[PET-OMAD-S (machine-learned potential)] Mg3Ca (P6_3/mmc, hexagonal): volume = 26 Å³ per atom
[PBEsol] Li3Ba3SbBi2 (P-62m): volume = 32 Å³ per atom
[r²SCAN+rVV10] ZnNiY2O6 (R-3, rhombohedral): volume = 11 Å³ per atom
[SevenNet-0 (machine-learned potential)] MnP-type ZrTe (Pnma): volume = 25 Å³ per atom [experiment: volume = 24.20 Å³/atom (293 K, diffraction)]
[MACE-MPA-0 (machine-learned potential)] Al2Au3Ag (Amm2, orthorhombic): volume = 17 Å³ per atom
[PBEsol] Rb2KTaNb2O9 (P3m1): volume = 13 Å³ per atom
[PET-OMat-S (machine-learned potential)] DyRbO2 (R-3m, rhombohedral): volume = 18 Å³ per atom [experiment: volume = 16.96 Å³/atom (diffraction)]
[PET-OMAD-S (machine-learned potential)] Al3Mo2V2 (R-3m, rhombohedral): volume = 14 Å³ per atom
[PBEsol] WIr2Al (P4/mmm): volume = 14 Å³ per atom
[PBEsol] NiCaBa (P2_1/m, monoclinic): volume = 33 Å³ per atom
[PBEsol] Ta2S3 (P2_1/m, monoclinic): volume = 17 Å³ per atom
[PBEsol] In5Rh4Ir (P4/mmm, tetragonal): volume = 16 Å³ per atom